Simulation summary

intermetallic Ru$_3$Ni [P$\bar{6}$m2]; PET-OMat-S (machine-learned potential) (remark: without LO-TO splitting); highest-frequency Γ mode without LO–TO splitting: 272 1/cm
tin germanide (SnGe$_3$) [P$\bar{4}$m2], ε$_{biax}$ = +2% in the (100) plane; PET-OMAD-S (machine-learned potential) (remark: without LO-TO splitting); highest-frequency Γ mode without LO–TO splitting: 250 1/cm
nickel zinc selenide (NiZnSe$_2$) [R$\bar{3}$m], ε$_{biax}$ = -0.8% in the (0001) plane; PET-OMat-S (machine-learned potential) (remark: without LO-TO splitting); highest-frequency Γ mode without LO–TO splitting: 206 1/cm
MgAlCH [P4/mmm]; SevenNet-l3i5 (machine-learned potential) (remark: without LO-TO splitting); highest-frequency Γ mode without LO–TO splitting: 858 1/cm
GaIn$_3$Se$_3$Te [P3m1]; PET-OMat-S+D3(BJ) (machine-learned potential) (remark: without LO-TO splitting); highest-frequency Γ mode without LO–TO splitting: 245 1/cm
O$_4$SiSn [F$\bar{4}$3m]; DFT-PBEsol (remark: without LO-TO splitting); highest-frequency Γ mode without LO–TO splitting: 1080 1/cm
GeO$_4$Si [Cmmm]; DFT-PBE (remark: without LO-TO splitting); highest-frequency Γ mode without LO–TO splitting: 846 1/cm
MoSSe [P$\bar{6}$m2], external pressure of 3 GPa; PBE+D3(BJ) (remark: without LO-TO splitting); highest-frequency Γ mode without LO–TO splitting: 463 1/cm [observed: MoSSe (P3m1): highest zone-centre phonon 442 cm⁻¹ (film, 1 layer, 10 K, Raman)]